Simulation summary

| formula | space group | theory | remark | formation enthalpy [eV/atom] | experiment |
|---|---|---|---|---|---|
| P3Se2S2 | C2/m | r²SCAN | - | 0.21 | - |
| Ga5P2As2Sb | R3m | r²SCAN | - | -0.39 | - |
| NiO6Pb2W | C2/m | r²SCAN | - | -1.73 | - |
| CaO3Zn2 | P3m1 | r²SCAN | - | -2.02 | - |
| AsBi2Li4PSr4 | P-6m2 | PET-MAD-S 1.6 (machine-learned potential) | - | -1.07 | - |
| C18H22As2O4 | P-1 | LDA | doubtful: it includes the strain energy of another functional's geometry | -0.23 | - |
| Heusler Co2SnTi | - | PET-OMat-S (machine-learned potential) | - | -0.38 | formation enthalpy -154 kJ/mol (powder, 298 K, high-temperature direct synthesis calorimetry) |
| BaO3Sr2 | C2/c | PBEsol | - | -2.72 | - |
| AuBa2In4Li | Amm2 | r²SCAN | - | -0.54 | - |
| PtSiTa | Cmcm | PET-OMat-S (machine-learned potential) | - | -0.53 | - |
| RhRu7 | Fm-3m | RPA@r²SCAN | - | 0.08 | - |
| Hf3Fe4In | R-3m | r²SCAN+rVV10 | - | -0.01 | - |